{"formula": "ordered WS1.5Se0.5", "case": "sheet, in-plane strain: +4%, biaxial", "xc": "MS2", "remark": "doubtful", "CBM depth below vacuum [eV]": 4.75}
{"formula": "Sr2HfZrO6", "sg": "P4/mbm, No. 127", "xc": "PBEsol", "conduction-band effective mass [m₀]": 0.68}
{"formula": "CaSe2", "sg": "I4/mmm, No. 139", "xc": "PBE0@PBE", "theoretical min. direct gap [eV]": 2.090}
{"formula": "MnFeCo6", "sg": "Fm-3m, No. 225", "case": "lattice fixed to that of MnFePd6", "xc": "r2SCAN", "theoretical band gap [eV]": 0.00}
{"formula": "LiCu2", "sg": "P6/mmm", "xc": "PBE", "average volume per atom [Å³ per atom]": 12.6}
{"formula": "InScAl2O6", "sg": "P21/c", "case": "+0.5% biaxial strain in the (001) plane", "xc": "HSE06", "theoretical min. direct gap [eV]": 3.401}
{"formula": "ScNbO4", "sg": "P-4m2, No. 115", "xc": "MACE-MPA-0 (machine-learned potential)", "average volume per atom [Å³ per atom]": 10.9}
{"formula": "ordered In0.75Al0.25As", "sg": "Pmm2, No. 25", "xc": "LAK", "theoretical band gap [eV]": 0.79}
{"formula": "cubic SrRuO3", "sg": "Pm-3m", "case": "at 3 GPa", "xc": "PBEsol", "remark": "not the ground state", "average volume per atom [Å³ per atom]": 11.8, "measured": "SrRuO3 (Pnma) at ambient pressure: volume = 12.08 Å³/atom (diffraction)"}
{"formula": "MgSc2C2", "sg": "P-6m2, No. 187", "case": "(0001)-plane biaxial strain: +1%", "xc": "AM05", "remark": "without LO-TO splitting", "highest Γ-point phonon frequency [1/cm]": 589}
{"formula": "Pt", "sg": "Fm-3m", "xc": "PBE", "elastic constant C44 [GPa]": 65.84, "Hill-averaged Poisson ratio": 0.396, "polycrystalline longitudinal elastic wave velocity v_l [km s⁻¹]": 3.963, "transverse acoustic velocity v_T in polycrystalline form [km s⁻¹]": 1.647, "Debye temperature Θ_D from the average sound velocity [K]": 222.1, "measured": "C44 = 76.5 GPa (single crystal, 300 K), Poisson's ratio = 0.39, longitudinal speed of sound = 4.15 km/s, transverse speed of sound = 1.73 km/s (293 K), Debye temperature = 229 K (calorimetric, low-temperature limit)"}
{"formula": "PdPtBiI", "sg": "P3m1, No. 156", "xc": "PBE", "remark": "doubtful", "average Fermi velocity [10⁵ m/s]": 4.906}
{"formula": "TiFeO3", "sg": "R3c, No. 161", "case": "+2.4% axial strain in the [0001] direction", "xc": "PBE", "mean transverse normal strain [%]": -0.789}
{"formula": "ordered Al0.75In0.25P", "sg": "P-43m, No. 215", "case": "+0.5% axial strain in the [001] direction", "xc": "GFN1-xTB (tight binding)", "E_strain [meV atom⁻¹]": 0.098, "uniaxial stress σ (positive in tension) [GPa]": 0.282}
{"formula": "SnReS4", "sg": "P-6m2, No. 187", "xc": "PBE+D3(BJ)", "near-Fermi-level density of states (DOS, window half-width ≈ 0.2 eV) [states/eV per atom]": 0.379}
{"formula": "PtNi3Si4", "sg": "R3, No. 146", "xc": "PBEsol", "E_f [eV atom⁻¹]": -0.46}
{"formula": "Sr2HfSnO6", "sg": "P4/mmm, No. 123", "xc": "PBE", "average volume per atom [Å³ per atom]": 14.1}
{"formula": "B2 RuAl", "sg": "Pm-3m, No. 221", "case": "(001)-plane biaxial strain: +1.2%", "xc": "revTPSS", "lowest optical-branch frequency at the BZ center (negative for an imaginary mode) [1/cm]": 316.1}
{"formula": "K3CuCr2O8", "sg": "P-3m1, No. 164", "xc": "HSE06", "theoretical min. direct gap [eV]": 2.257}
{"formula": "Zr2PbO3", "sg": "P-6m2", "xc": "MACE-MPA-0 (machine-learned potential)", "remark": "doubtful: it relaxed to a cell whose proportions differ from the given one's by over 8%; without LO-TO splitting", "highest Γ-point phonon frequency [1/cm]": 437}
{"formula": "SnSi4C2Ge3", "sg": "R3m", "xc": "vdW-DF", "remark": "doubtful: it includes the strain energy of another functional's geometry", "E_f [eV atom⁻¹]": 0.40}
{"formula": "HfNb7C2N6", "sg": "Pmm2, No. 25", "xc": "PET-OMat-S (machine-learned potential)", "average volume per atom [Å³ per atom]": 11.2}
{"formula": "rock salt TaC", "case": "(001)-plane biaxial strain: -0.8%", "xc": "PBE", "ρ [g/cm^3]": 14.44, "mean nearest-neighbour distance [Å]": 2.221, "minimum first-shell distance around C [Å]": 2.221, "distance from carbon to the furthest atom in its first coordination sphere [Å]": 2.248, "ε_zz (z normal to the (001) plane) [%]": 0.366, "measured": "unstrained TaC (Fm-3m): density = 14.48 g/cm³ (theoretical density)"}
{"formula": "fluorite TiO2", "sg": "Fm-3m", "xc": "r2SCAN", "direction-averaged hole mass m_h (harmonic mean) [m₀]": 0.565, "measured": "TiO2 (anatase, I41/amd): hole mass = 0.8 m_e"}
{"formula": "BiI", "sg": "Pm-3m", "xc": "PBE+D3(BJ)", "E_f [eV atom⁻¹]": -0.04, "measured": "BiI (C2/m): formation enthalpy = -13.33 kcal/mol (298 K)"}
{"formula": "BaMoSe4", "sg": "I41/a, No. 88", "xc": "PET-OMAD-S (machine-learned potential)", "average volume per atom [Å³ per atom]": 30.4}
{"formula": "WMoSe2Te2", "sg": "P-6m2, No. 187", "xc": "HSE06", "theoretical min. direct gap [eV]": 1.083}
{"formula": "TiSSe", "case": "sheet, in-plane strain: +3%, biaxial", "xc": "PET-OMat-S (machine-learned potential)", "lowest optical-branch frequency at the BZ center (negative for an imaginary mode) [1/cm]": 28.07}
{"formula": "Fe3Pt5", "sg": "Pm, No. 6", "xc": "WC", "near-Fermi-level density of states (DOS, window half-width ≈ 0.2 eV) [states/eV per atom]": 0.915, "DOS spin polarization near E_F [%]": -26.35, "largest atomic spin magnetic moment [μ_B]": 2.951}
{"formula": "Ag6Cl5I", "sg": "Cmmm, No. 65", "xc": "PBEsol", "E_f [eV atom⁻¹]": -0.39}
{"formula": "ordered Sn0.5Ge0.5Se2", "sg": "P21/c, No. 14", "case": "-0.8% axial strain in the [010] direction", "xc": "PBEsol", "E_strain [meV atom⁻¹]": 0.087, "uniaxial stress σ (positive in tension) [GPa]": -0.205}
{"formula": "BiOBr", "sg": "Pnma, No. 62", "case": "(001)-plane biaxial strain: +0.75%", "xc": "r2SCAN", "remark": "without LO-TO splitting", "highest Γ-point phonon frequency [1/cm]": 500}